| Formula | Space group | System | Functional | Remark | Result | lab value |
|---|---|---|---|---|---|---|
| Co₃Al₂Ge₂ | Immm | -1% biaxial strain in the (100) plane | DFT-HSE06 | - | theoretical electronic band gap 0.00 eV | - |
| ordered Mg₀.₅Zn₀.₅O | I4̄2d | - | DFT-HSE06 | - | average volume per atom 11.9 Å³ per atom | - |
| W3Te5Se | Cm | - | optB88-vdW | without LO-TO splitting | highest Γ-point phonon frequency 247 1/cm | - |
| potassium diiodoaurate | P6₃/mmc | - | DFT-r2SCAN | - | theoretical electronic band gap 3.42 eV | - |
| Co₂HfSi₂ | I4/mmm | - | DFT-HSE06 | - | electronic density of states near the Fermi level (within about 0.2 eV) 0.286 states/eV per atom | - |
| Cu₂CdGeSTe₃ | Cm | - | DFT (LDA) | - | formation energy per atom -0.12 eV per atom | - |
| LiZrIrPb | F4̄3m | - | MS2 | - | formation energy per atom -0.57 eV per atom | - |
| Au₂CuZn | P4/mmm | - | DFT (LDA) | - | average volume per atom 14.4 Å³ per atom | - |
| Ba₄N₂HI | R3̄m | +2.25% uniaxial strain along [0001], other dimensions held | DFT-r2SCAN | - | lowest Γ-point phonon frequency excluding acoustic modes (imaginary reported as negative) 22.23 1/cm; ⟨ε∞⟩ 5.567; direction-averaged n(0) 2.359 | - |
| ScInZnSe₃ | Cmcm | +2% biaxial strain in the (010) plane, other dimensions held | r2SCANh | - | theoretical minimum vertical band gap 2.051 eV; strain-induced change in total energy 6.017 meV atom⁻¹; mean in-plane stress (negative in compression) 1.851 GPa | - |
| Na₄BaSb₂ | R3̄m | - | DFT-r2SCAN | - | harmonic mean of the directional hole effective masses 0.563 m_e | - |
| Mg₅ZnO₆ | R32 | - | WC | - | theoretical minimum vertical band gap 2.704 eV | - |
| MgLa₂SiO₆ | I4/m | - | HSE06+BSE | - | refractive index at λ = 589 nm from the Bethe–Salpeter equation 2.139 | - |
| TaGa₂Al₃ | P4̄m2 | - | DFT-r2SCAN | - | average volume per atom 16.8 Å³ per atom | - |
| tin(IV) chloride | C2/c | at 3 GPa | PET-MAD-S 1.6+D3(BJ) (machine-learned potential) | - | lowest Γ-point phonon frequency excluding acoustic modes (imaginary reported as negative) 50.94 1/cm | - |
| thortveitite (scandium disilicate) | - | +1% uniaxial strain along [001], other dimensions held | optB86b-vdW | - | strain-induced change in total energy 0.704 meV atom⁻¹; tension-positive uniaxial stress 2.441 GPa | - |
| AlB₃P₂Sb₂ | Cmm2 | at 6 GPa | MS1 | - | average volume per atom 16.2 Å³ per atom | - |
| La2PdCuGe2 | P-6m2 | - | SevenNet-0 (machine-learned potential) | - | elastic stiffness c44 18.39 GPa; ν_VRH 0.382; polycrystalline longitudinal elastic wave velocity vl 3.730 km/s; vt (polycrystal) 1.628 km/s; Debye temperature ΘD from the average sound velocity 193.5 K | - |
| Cu₂HgSiSe₄ | I4̄2m | -4.5% biaxial strain in the (001) plane, other dimensions held | OFR2 | - | strain-induced change in total energy 49.32 meV atom⁻¹; mean in-plane stress (negative in compression) -8.696 GPa | - |
| ordered Hf₀.₅Zr₀.₂₅Ti₀.₂₅O₂ | Cmm2 | -1.2% biaxial strain in the (001) plane | HSEsol | - | average volume per atom 11.6 Å³ per atom | - |
| ScAl₃GeO₈ | Cm | - | DFT-PBEsol | - | ⟨ε∞⟩ 3.529; direction-averaged n(0) 1.879 | - |
| ordered CaCuAs₀.₅Sb₀.₅ | P6̄m2 | - | MACE-MPA-0 (machine-learned potential) | - | formation energy per atom -0.72 eV per atom | - |
| SrSnP₂O₈ | C2/m | - | MACE-MPA-0 (machine-learned potential) | - | formation energy per atom -2.54 eV per atom | - |
| Ta₄Mo | P1̄ | - | DFT-r2SCAN | - | average volume per atom 17.5 Å³ per atom | - |
| ordered Zn₀.₂₅Mg₀.₇₅Se₀.₂₅Te₀.₇₅ | Pmm2 | - | r2SCAN+D4 | - | ⟨ε∞⟩ 5.407; direction-averaged n(0) 2.325 | - |
| orthorhombic perovskite SZO | Pnma | - | HISS | - | theoretical electronic band gap 6.15 eV | - |
| Hf₃CN | R3m | - | HISS | - | electronic density of states near the Fermi level (within about 0.2 eV) 0.346 states/eV per atom | - |
| La2Ta3NbRu6 | I4mm | - | DFT-r2SCAN | - | electronic density of states near the Fermi level (within about 0.4 eV) 0.553 states/eV per atom; maximum zone-centre phonon frequency ω_max of the modelled cell 242.7 1/cm | - |
| Na₃In₃SeS₅ | P31m | at 1.5 GPa | DFT-HSE06 | without LO-TO splitting | highest Γ-point phonon frequency 291 1/cm | - |
| NaLi₅TePo₂ | Imm2 | - | DFT-PBEsol | - | formation energy per atom -0.87 eV per atom | - |
| NbNi₅ | F4̄3m | at 6 GPa | DFT-PBEsol | without LO-TO splitting | highest Γ-point phonon frequency 481 1/cm | - |
| hafnium orthosilicate | I4₁/amd | +1% uniaxial strain along [001] | SevenNet-l3i5 (machine-learned potential) | - | average volume per atom 11.0 Å³ per atom | unstrained HfSiO4 (I41/amd): volume = 10.73 Å³/atom (diffraction) |